DFT results

HSE06+D3 predicts that RhBr3 (C2/m, No. 12) has a lattice constant a of 6.303 Å, a lattice constant b of 10.93 Å, a c-axis length of 6.521 Å, a volumetric mass density of 5.313 g/cc, a nearest-neighbor distance averaged over all atoms of 2.473 Å and a conventional-cell β of 107.5 °. Measurements on it find a = 6.27, b = 10.85, c = 6.35 Å (cell quoted from ICSD 28245, on the paper's own axes) and a density of 5.56 g/cm³ (monoclinic).

GW (G0W0@r2SCAN) gives KRhTe2 (P-3m1) a calculated Eg (direct) of 1.466 eV.

HISS gives TiTeS (Cm) (remark: doubtful) a calculated bandgap energy of 0.63 eV.

Stillinger-Weber (force field) predicts that Hg3SeTe2 (I-4m2, No. 119) has an atomic volume of 31.8 Å3/atom.

TASK gives FrAgCu2TeSe (C2/m, No. 12) (superlattice with a 2 + 2 repeat) a hole effective mass (harmonic mean over directions) of 0.706 mₑ.

PBEsol predicts that AlLaZnIn2 (I4mm, No. 107) (remark: without LO-TO splitting) has a highest-frequency Γ mode without LO–TO splitting of 342 cm⁻¹.

vdW-DF-C09 predicts that AlTe (Fm-3m) (+1.5% uniaxial strain along [001], other dimensions held) has an electronic DOS in a window of about ±0.2 eV centered on the Fermi energy of 0.454 states/eV per atom, a ⟨vF⟩ of 9.494 10⁵ m/s, an E_strained − E_unstrained of 2.038 meV per atom and a uniaxial stress (tension positive) of 1.504 GPa.

PET-OMAD-S (machine-learned potential) predicts that NbRu (Cmmm, No. 65) has an atomic volume of 15.4 Å3/atom. Experiment gives NbRu (P4/mmm) a volume of 15.88 Å³/atom (diffraction).

PBEsol predicts that K2AgAuH6 (I4/mmm, No. 139) has a calculated bandgap energy of 1.05 eV.

OFR2 predicts that NiPdSi4 (P4/mmm, No. 123) (remark: doubtful: the cell and its end members may not have kept one structure) has an excess enthalpy over a mechanical mixture of Fm-3m NiSi2 and Fm-3m PdSi2 of 14.12 meV per atom.

r2SCAN gives TiCuAl4 (P3m1, No. 156) a product of resistivity and electron mean free path along the c direction of 12.79 10⁻¹⁶ Ω m².

PBEsol predicts that Sr2Ca2Mg2P2BiSb (Cm, No. 8) has a frequency of the lowest Γ-point optical mode (negative values denote imaginary frequencies) of 45.62 cm⁻¹.

HSE12s gives FeSi (Pm-3m) (+2% biaxial strain in the (110) plane, other dimensions held) an E_strained − E_unstrained of 15.67 meV per atom and an average in-plane stress (σxx + σyy)/2 (tensile > 0) of 12.00 GPa.

PET-OMat-S (machine-learned potential) gives antiperovskite Mn4N (Pm-3m, No. 221) (+1% [001] uniaxial strain) an atomic volume of 10.6 Å3/atom. Experimentally, unstrained Mn4N (Pm-3m) has a volume of 11.57 Å³/atom (diffraction).

PBEsol predicts that Y3AgZn3Si2 (P-62m, No. 189) has a bulk resistivity at room temperature of 34.8 micro-ohm cm.

r2SCAN gives beta-Ge3N4 (P63/m) (-3% biaxial strain in the (10-10) plane) an E_strained − E_unstrained of 26.64 meV per atom and an average in-plane stress (σxx + σyy)/2 (tensile > 0) of -11.86 GPa.

HSE06 predicts that CsSrBiBr6 (P312, No. 149) has an atomic volume of 46.0 Å3/atom.

PBEsol predicts that Ba3SnTe4 (Pm-3m, No. 221) has a volumetric mass density of 5.444 g/cc, a nearest-neighbor distance averaged over all atoms of 3.411 Å, a lattice constant a of 6.822 Å, an average distance between Sn and its 6 nearest neighbours of 3.411 Å and an average distance between Ba and its 6 nearest neighbours of 3.411 Å.

PBEsol gives Pt4AgTiCu4 (Pmmm, No. 47) (at 5 GPa) an atomic volume of 13.4 Å3/atom.

r2SCAN predicts that CuAuIn4 (P4/mmm, No. 123) has a volumetric mass density of 8.970 g/cc, a nearest-neighbor distance averaged over all atoms of 2.757 Å, a lattice constant a of 4.530 Å, a c-axis length of 6.493 Å and an average Cu-site bond length (8 nearest neighbors) of 2.742 Å.

r2SCAN+rVV10 predicts that B5PAsSb3 (R3m, No. 160) has a calculated Eg (direct) of 1.163 eV.

PBEsol gives Hf4InPC2 (P-6m2, No. 187) an electronic DOS in a window of about ±0.2 eV centered on the Fermi energy of 0.389 states/eV per atom.

r2SCAN gives LuScSi (I4/mmm) (remark: without LO-TO splitting) a highest-frequency Γ mode without LO–TO splitting of 301 cm⁻¹.

PBEsol+SOC predicts that CaFeOS (P2_1, No. 4) has a max. atomic spin moment ms of 3.173 μ_B and a maximum absolute local orbital moment of 0.108 μ_B.